crystal, space group, theory, remark, result, measured
β-nickel monosulfide, -, DFT-r2SCAN, -, cohesive energy 4.26 eV atom⁻¹, cohesive energy 4.12 eV per atom (millerite)
diopside (CaMgSi2O6), C2/c, r2SCAN+rVV10, -, static dielectric constant ε0 8.0, "static permittivity 8.3 (monoclinic C2/c, ceramic, at 8-12 GHz, corrected for porosity)"
cubic cobalt disulphide, Pa-3, OFR2, -, enthalpy of formation -0.49 eV atom⁻¹, formation enthalpy -153.1 kJ/mol (298 K)
C14 Os2Y, -, "MACE-MPA-0 (a learned potential that was trained on PBE), at its own relaxed structure and not DFT's", -, enthalpy of formation -0.30 eV atom⁻¹, "formation enthalpy -74.4 kJ/mol (powder, direct synthesis calorimetry at 1473 K)"
skutterudite Ru4LaP12, -, vdW-DF3-opt2, -, lattice parameter a 8.086 Å, "a = 8.056 Å (filled skutterudite, Sn flux grown)"
perovskite lanthanum rhodium oxide, -, r2SCAN0, -, V/N 12.3 Å3/atom, "volume 12.43 Å³/atom (294 K, diffraction)"
orthorhombic Au3Ho, Pmmn, revPBE+D3, -, V/N 18.8 Å3/atom, volume 19.13 Å³/atom (diffraction)
h-terbium indate, -, DFT-r2SCAN, 4f levels left out, computed direct band gap 2.77 eV, -
monoclinic indium tribromide, C2/m, DFT-PBEsol, -, lattice parameter a 6.767 Å; lattice constant b 11.716 Å; cell length c 6.926 Å; interaxial angle β 107.95 °, "a = 6.646, b = 11.641, c = 6.633 Å (diffraction, on the paper's own axes)"
orthorhombic strontium dihydride, -, B3LYP, -, V/N 15.2 Å3/atom, "volume 14.93 Å³/atom (293 K, diffraction)"
NaYbP2S6, P-1, BLYP, -, V/N 25.9 Å3/atom, -
orthorhombic GaTb4SbS9, Aea2, rVV10, -, lattice parameter a 13.666 Å; lattice constant b 14.002 Å; cell length c 14.204 Å, "a = 13.53, b = 13.85, c = 14.05 Å (293 K, diffraction, on the paper's own axes)"